hybrid DFT (HSE06) gives Y3Lu3Al2O2 (space group Fmmm) a V/N of 20.3 Å3/atom.
r²SCAN+rVV10 gives LiMn3S4F2 (space group P-3m1) a V/N of 15.8 Å3/atom.
DFT (r2SCAN) predicts that CdHg3Te4 (space group I-42m) has a V/N of 35.4 Å3/atom.
hybrid DFT (HSE06) gives SrMg2As2 (space group I4/mmm) a V/N of 24.3 Å3/atom.
Measurements on unstrained ZnS (P63mc) find a volume of 19.81 Å³/atom (diffraction). PET-OMAD-S (machine-learned potential) predicts that wurtzite ZnS (space group P63mc) (-1% biaxial strain in the (10-10) plane) has a V/N of 19.0 Å3/atom.
DFT (PBEsol) predicts that Na4BaSr3As4 (space group P-43m) has a V/N of 31.2 Å3/atom.
When unstrained BaRuO3 (R-3m) is measured, the volume is 13.78 Å³/atom (diffraction). hybrid DFT (HSE06) predicts that nine-layer rhombohedral barium ruthenate (-2.4% uniaxial strain along [11-20]) has a V/N of 13.4 Å3/atom.
AM05 gives BaTa2O6 (barium metatantalate) (space group Pbam) a V/N of 13.8 Å3/atom.